DFT results

Task: estimate the HISS result for PdGe2 (Cmce) (on the lattice of CoGe2).
Answer: density of states N(E) averaged over approximately E<sub>F</sub> ± 0.4 eV 0.243 states/eV per atom

Task: estimate the MACE-MPA-0 (machine-learned potential) result for Pb5Cd2Se2Te5 (R3m).
Answer: bulk elastic modulus 42 GPa

Q: What does DFT-PBEsol give for BaSiO3 (R-3m) (+1.5% biaxial strain in the (0001) plane) (remark: doubtful: two programs disagree under PBEsol)?
A: The energy difference ΔE with respect to the unstrained lattice is 5.188 meV/atom.

Q: What does MACE-MPA-0 (machine-learned potential) give for MgGe2O5 (P-1)?
A: The lowest optical phonon frequency at Γ (imaginary shown as negative) is 137.3 cm-1.

Q: What does SevenNet-l3i5 (machine-learned potential) give for Si<sub>2</sub>CN<sub>4</sub> (Aea2) (-1% [010] uniaxial strain)?
A: The energy difference ΔE with respect to the unstrained lattice is 1.511 meV/atom and the uniaxial stress (tension positive) is -3.592 GPa.

Q: What does MACE-MPA-0 (machine-learned potential) give for FePt2Ni (P4/mmm)?
A: The volume per atom is 13.8 Å³ per atom.

Q: What does WC give for H<sub>8</sub>P<sub>2</sub>ClF (F-43m)?
A: The lowest optical phonon frequency at Γ (imaginary shown as negative) is -129.3 cm-1.

Task: estimate the DFT-r2SCAN result for Cd<sub>2</sub>Zn<sub>4</sub>S<sub>3</sub>Se<sub>3</sub> (P3m1).
Answer: computed bandgap energy 1.18 eV

Q: What does SevenNet-0 (machine-learned potential) give for Mn2Fe2Co3 (R3m)?
A: The VRH shear modulus G is 68.82 GPa, the E<sub>Hill</sub> is 191.0 GPa, the second-order elastic constant C<sub>11</sub> is 420.2 GPa, the second-order elastic constant C<sub>12</sub> is 225.3 GPa, the second-order elastic constant C<sub>13</sub> is 178.0 GPa and the second-order elastic constant C<sub>33</sub> is 548.1 GPa.

Q: What does AM05 give for the calcium scandium copper germanide CaScCu<sub>2</sub>Ge<sub>2</sub> (P-3m1)?
A: The density of states N(E) averaged over approximately E<sub>F</sub> ± 0.2 eV is 0.424 states/eV per atom.

Task: estimate the DFT-r2SCAN result for intermetallic TiNi<sub>3</sub> (Pmmn).
Answer: volume per atom 11.5 Å³ per atom
Experiment gives TiNi3 (P63/mmc) a volume of 11.67 Å³/atom (diffraction).

Q: What does DFT-PBEsol give for Na<sub>2</sub>I<sub>3</sub>BrF<sub>2</sub> (I4mm)?
A: The electron band mass is 1.01 m₀.

Q: What does Stillinger-Weber (force field) give for Hg2Cd4S3Se3 (P3m1) (at 3 GPa)?
A: The volume per atom is 25.1 Å³ per atom.

Q: What does DFT-HSE06 give for the gold tantalum bromide AuTaBr<sub>6</sub> (R-3) (at 8 GPa)?
A: The ΔV/V<sub>0</sub> is -19.55 %.

Task: estimate the DFT (LDA) result for the nickel nitride Ni<sub>8</sub>N (Fm-3m) (under uniaxial strain of +1.5% in the [001] direction, other dimensions fixed).
Answer: magnetic moment 0.24 Bohr magnetons per atom

Q: What does PET-OMAD-S (machine-learned potential) give for Mg4In4Ge (Cm)?
A: The bulk elastic modulus is 42 GPa.